We ran r²SCAN+rVV10 on an orthorhombic CuMg3AlTe5(401) slab (space group #21) and found that its E_surf is 0.5 J m⁻².
We ran r²SCAN on Mg2HgCdS4 (space group I-42m) and found that its self-trapped hole level depth is 0.89 eV and its hole self-trapping energy is 0.03 eV.
When Cs2Sb2TeSe3 (space group P-1) is calculated with HSE, the theoretical VBM–CBM gap is 2.0 eV.
In experiments on FeTi2O5 (Cmcm), the volume is 11.62 Å³/atom (diffraction). We ran r²SCAN+U on orthorhombic FeTi2O5 (space group #63) and found that its V/N is 12 Å³ per atom.
We ran r²SCAN on tetragonal Mg3ZnO4 (space group #139) and found that its V/N is 9 Å³ per atom.
We ran HSE on cubic Na3Ga2(PO4)3 (space group #230) and found that its theoretical minimum direct band gap is 6.48 eV.
When BaMoO2F4 (space group P1) is calculated with r²SCAN, the shear modulus is 25 GPa and the E is 62 GPa.
When orthorhombic MnMoTeO6 (space group #18) is calculated with r²SCAN+U+rVV10, the shear modulus is 32 GPa and the E is 83 GPa.
When orthorhombic Mg2PdO4 (space group #74) is calculated with r²SCAN, the V/N is 11 Å³ per atom.
When PrRu2Si2 (space group I4/mmm) (elements: metals) is calculated with r²SCAN, the lowest antisite pair formation energy is 3.82 eV.
When monoclinic Zn7MnV16O48 (space group #12) is calculated with r²SCAN, the E_f is -2.3 eV atom⁻¹.
We ran GGA-PBEsol on hexagonal TaFe2Cu3 (space group #191) and found that its E_f is 0.2 eV atom⁻¹.